Cd3Zn3S5Se in P3m1, +3% [11-20] uniaxial strain, lateral dimensions fixed / PET-OMat-S (machine-learned potential) / energy relative to the unstrained cell 5.523 meV/atom / uniaxial stress, positive in tension 2.419 GPa
CsCl-type RuSi in Pm-3m, -3% uniaxial strain along [110] / DFT (PBE) / volume 12.6 Å³/atom
Mg4TeO7 in F-43m, (001) biaxial strain, ε = -2.4% / HSE06@PBE / calculated smallest direct gap 2.483 eV
Pb2SiGe3 in Cm / PET-OMat-S (machine-learned potential) / formation energy 0.25 eV/atom
HfSi3O8 in C2, +1.6% uniaxial strain along [001], other dimensions held / DFT (PBE) / energy relative to the unstrained cell 0.305 meV/atom / uniaxial stress, positive in tension 0.607 GPa
ScSbSTe2 in R3m / PET-OMat-S+D3(BJ) (machine-learned potential) / volume 27.3 Å³/atom
HfSnPtSe6 in P3m1 / SevenNet-0+D3(BJ) (machine-learned potential) / elastic constant C44 6.58 GPa / Poisson's ratio (Hill average) 0.326
Pd2Ni2GeSi3 in Pm / SevenNet-l3i5 (machine-learned potential) / shear modulus (Hill average) 34.57 GPa / Young's modulus (Hill average) 96.30 GPa / Poisson's ratio (Hill average) 0.393 / longitudinal speed of sound in a polycrystal 5.219 km/s / transverse speed of sound in a polycrystal 2.193 km/s / elastic Debye temperature 305.9 K
TaAl in P-6m2 / DFT (PBEsol) / density 10.23 g/cm³ / mean distance to the nearest neighbour 2.848 Å / lattice constant a 2.910 Å / lattice constant c 4.600 Å / mean distance from the Ta site to its 12 nearest neighbours 2.879 Å
GeS, sheet / PBE+SOC / ionization potential 4.46 eV
Hf4Tl3 in P6/mmm / DFT (PBEsol) / density of states within about 0.2 eV of the Fermi level 0.284 states/eV per atom
Ca2Co2SiO7 in P-42_1m / PBE+U / largest spin moment on one atom 2.950 μB
TiMoS4 in Cm / r2SCAN+D3(BJ) / volume 18.2 Å³/atom
Ca2RhNiIn2 in P2_1/m / DFT (PBE) / formation energy -0.43 eV/atom
CuPt-ordered InGaP2, external pressure of 1.5 GPa / GFN1-xTB (tight binding) (remark: without LO-TO splitting) / highest zone-center phonon 354 cm-1 [lab value: InGaP2 (alloy, F-43m) at ambient pressure: highest zone-centre phonon = 372 cm⁻¹ (infrared transmission)]
thortveitite-type Cd2V2O7 / PBE+U / formation energy -2.08 eV/atom
CsBeNiF6 in Imma / PBE+U / formation energy -2.67 eV/atom
BiInN2 in P4/mmm / DFT (PBEsol) / elastic Debye temperature 372.6 K
NbW2Mo3 in C2/m, (001) biaxial strain, ε = +0.8% / DFT (PBEsol) / density of states within about 0.2 eV of the Fermi level 0.480 states/eV per atom
Ge3Si in P6_3mc, (0001) biaxial strain, ε = -1.6% / DFT (PBEsol) / lowest optical phonon at the zone centre (negative if imaginary) 49.19 cm⁻¹
MnFe2 in P-3m1 / WC / density of states within about 0.2 eV of the Fermi level 1.563 states/eV per atom / mean Fermi velocity 3.062 10⁵ m/s
cinnabar-type CdTe in P3121, -1.5% biaxial strain in the (10-10) plane / CHGNet 0.3.0 (machine-learned potential) / energy relative to the unstrained cell 1.417 meV/atom / mean in-plane stress, positive in tension -0.483 GPa
InSn in P6_3/mmc / DFT (PBEsol) / volume 28.2 Å³/atom
Hf4ZrN5 in I4/mmm, -2% biaxial strain in the (001) plane / DFT-LDA / volume 10.8 Å³/atom